Calculated properties

| Formula | Symmetry | System | Theory | Remark | Result | measured |
|---|---|---|---|---|---|---|
| Ir₅Co₉ | P3m1 | - | PET-OMat-S (machine-learned potential) | - | shear modulus (Hill average) 112.4 GPa; Young's modulus (Hill average) 283.0 GPa; elastic constant C11 382.2 GPa; elastic constant C12 120.7 GPa; elastic constant C13 103.5 GPa; elastic constant C33 344.0 GPa | - |
| VMo₂ | P2₁/m | (010)-oriented surface, 10.9 Å film | rMS-RPBEl | - | calculated band gap 0.00 eV | - |
| Ta3Nb5N8 | P3m1 | - | PET-OMat-S (machine-learned potential) | - | formation energy -1.17 eV/atom | - |
| ZrAuGa | P-6m2 | (11-20) surface, 6.5 Å film | HISS | - | density of states within about 0.2 eV of the Fermi level 0.531 states/eV per atom | - |
| InGa4AlSb6 | Pm | neutral In-on-Ga antisite (site 1 of 4), 24-atom cell, from the pure elements | DFT-HSE06 | doubtful: it includes the strain energy of another functional's geometry | formation energy 0.14 eV | - |
| Cs₂TeCl₄Br₂ | I4/mmm | (100)-oriented surface, 11.3 Å film | PET-OMat-S (machine-learned potential) | - | surface energy 0.05 J/m2 | - |
| Zn₂SnGeAs₄ | C2 | - | DFT-HSE06 | - | volume 24.0 Å³/atom | - |
| ordered CdSe₀.₅Te₀.₅ | Pmn2₁ | (010)-oriented surface, 8.9 Å film | HSE06@PBE | - | calculated band gap 2.00 eV | - |
| YLuCu2C2 | Fmmm | - | optPBE-vdW | doubtful: it includes the strain energy of another functional's geometry | formation energy -0.27 eV/atom | - |
| CoSi₄ | P3₁21 | substitutional Fe on the Co site, 1 in 6 | r2SCAN+rVV10 | - | density of states within about 0.4 eV of the Fermi level 0.209 states/eV per atom | - |
| In₃Ga₂As₂Sb₃ | F222 | substitutional Zn on the In site (next to 4 As), 1 in 9 | DFT-HSE06 | doubtful: it includes the strain energy of another functional's geometry | substitution energy 0.65 eV | - |
| HfSi₃O₈ | Immm | - | DFT-r2SCAN | - | electron effective mass 0.85 m_e | - |
| InGaTe₃ | Cc | (010)-oriented surface, 19.2 Å film | r2SCAN+SOC | doubtful: it includes the strain energy of another functional's geometry | surface energy 0.29 J/m2 | - |
| Fe₅B₂Si | Fmmm | substitutional Ga on the Si site, 1 in 4 | DFT-PBEsol | - | substitution energy 1.26 eV | - |
| Ta₃W₅C₃N₅ | Pm | neutral C-site vacancy (next to 3 Ta and 2 W), 32-atom cell, from the pure elements | TM | doubtful: it includes the strain energy of another functional's geometry | formation energy 0.87 eV | - |
| IrCo₃Ni₂ | P3m1 | (112̄0)-oriented surface, 7.7 Å film | DFT-PBEsol | - | work function 4.67 eV | - |
| BaScAuTe3 | P21/m | (110) surface, 11.5 Å film | DFT-r2SCAN | - | electron affinity 3.27 eV | - |
| La₂PoH₄ | R3̄m | neutral H-site vacancy (6-fold site), 49-atom cell | HSEsol | - | calculated widest gap near the Fermi level 1.038 eV; calculated gap between filled and empty levels 0.725 eV; net spin moment of the cell 1 μB; largest spin moment on one atom 0.050 μB | - |
| PdSnSe₄ | P2/m | - | r2SCAN+D3(BJ) | - | formation energy -0.38 eV/atom | - |
| Fr₂ZnTe₂ | C2/c | neutral H in an interstitial position, 30-atom cell | DFT-PBEsol | - | net spin moment of the cell 1 μB; largest spin moment on one atom 0.569 μB | - |
| Ni3In | Pm-3m | (311) surface, 5.6 Å film | DFT-HSE06 | - | calculated band gap 0.00 eV | bulk Ni3In (P63/mmc): band gap 0 eV (a metal, no gap) |
| Mn₃Au₄ | I4/mmm | substitutional vanadium on the Mn site (14-fold site), 1 in 15 | DFT-PBEsol | not the ground state | density of states within about 0.4 eV of the Fermi level 0.654 states/eV per atom; spin polarisation near the Fermi level -22.63 %; net spin moment of the cell 54.71 μB; largest spin moment on one atom 3.886 μB | - |
| BiSb5S2Te7 | P1 | Sn substituting for Sb (site 2 of 5), 1 in 10 | MS1 | doubtful: it includes the strain energy of another functional's geometry | substitution energy -0.08 eV | - |
| KNa₂Sb | Fm3̄m | (110)-oriented surface, 5.4 Å film | rev-vdW-DF2 | - | electron affinity 2.59 eV | KNa2Sb (cubic, Fm-3m): electron affinity 1 eV (p-type) |
| HfGeO4 | I41/a | Mn substituting for Hf, 1 in 4 | HSEsol | - | calculated widest gap near the Fermi level 2.477 eV; calculated gap between filled and empty levels 2.477 eV; net spin moment of the cell 3 μB; largest spin moment on one atom 2.878 μB | - |
| K₅AuI₄ | I4/mmm | (100)-oriented surface, 9.8 Å film | DFT (LDA) | - | electron affinity 2.24 eV | - |
| TlInSe | C2/m | - | PET-OMat-S (machine-learned potential) | without LO-TO splitting | highest zone-center phonon 125 cm-1 | - |
| Ta₅Nb₂MoC₈ | Pm | - | r2SCAN+SOC | - | density of states within about 0.4 eV of the Fermi level 0.646 states/eV per atom | - |
| Nb3Pd | Pm-3n | neutral Pd vacancy, 32-atom cell | HISS | - | density of states within about 0.4 eV of the Fermi level 0.759 states/eV per atom | - |
| Rb₂CrH₅ | P4/mmm | substitutional Ni on the Cr site, 1 in 4 | PBEsol+DMFT | not the ground state | largest lasting moment of a d shell in the paramagnet 3.455 μB; largest instantaneous moment of a d shell 3.619 μB | - |
| In₂Ga₄P₅As | P3m1 | substitutional Cd on the Ga site (site 2 of 4), 1 in 16 | sX-LDA | doubtful | net spin moment of the cell 0.000 μB; largest spin moment on one atom 0.000 μB | - |
| Fe₂Al | P3̄m1 | (0001)-oriented surface, 12.7 Å film | DFT-HSE06 | - | density of states within about 0.2 eV of the Fermi level 0.282 states/eV per atom; spin polarisation near the Fermi level -8.51 %; largest spin moment on one atom 2.944 μB | - |